CuSnSb (P3m1) was studied in DFT (LDA), where its average DOS within approximately ±0.4 eV of the Fermi level equals 0.407 states/eV per atom.
A Pb_Ag center (next to 10 Ag and 2 Sn) in Ag₅Sn (R32) (substituted fraction x = 1/20) was studied in N12, where its average DOS within approximately ±0.4 eV of the Fermi level equals 0.281 states/eV per atom.
Within SevenNet-0+D3(BJ) (machine-learned potential), Cs3RbLi4Si2O8 (P1) is found to have a formation energy of -2.3 eV atom⁻¹.
When Mn (I-43m) is measured, the volume is 12.21 Å³/atom (298 K, diffraction). manganese (P6₃/mmc) was studied in DFT (LDA), where its volume equals 10 A^3/atom.
I substituting for S (site 2 of 3) in Pb8S7Se (Cmmm) (1 in 14) was studied in DFT-PBEsol (remark: doubtful), where its substitutional energy equals 0.6 eV.
A Ta_Y center in YPdZn₄ (F4̄3m) (substituted fraction x = 1/4) was studied in DFT-PBEsol, where its substitutional energy equals 2.1 eV.
Within DFT-PBEsol, Ru₃CoNiAl₅(110) (P4mm) (4.2 Å thick film) is found to have an average DOS within approximately ±0.2 eV of the Fermi level of 1.102 states/eV per atom, a spin polarisation in the vicinity of the Fermi level of -22.06 % and a largest atomic spin magnetic moment of 1.130 μB.
Within DFT-r2SCAN, Pd₈AuSn₂ (Immm) is found to have a formation energy of -0.4 eV atom⁻¹.
Within DFT-HSE06, a (101̄0) surface slab of Mg₃RhCu₂In₃ (ca. 13 Å thick, in the ordered crystal's own setting, outermost In sites occupied by Hg) is found to have an electron work function of 4.0 eV.
When Ag (Fm-3m) is measured, the work function is 4.3 eV (approximate). Within DFT-PBEsol, the (10-11) surface of 4H-Ag (P63/mmc) (9.0 Å film) is found to have an electron work function of 4.5 eV.
Within MS-PBEl, Nb₄MoSi₃ (C2/c) is found to have an average DOS within approximately ±0.4 eV of the Fermi level of 0.568 states/eV per atom.
Within DFT-r2SCAN, a Hf_Ti center (8-fold site) in Mn5Si3-type pentatitanium trisilicide (substituted fraction x = 1/30) is found to have a substitutional energy of 0.7 eV.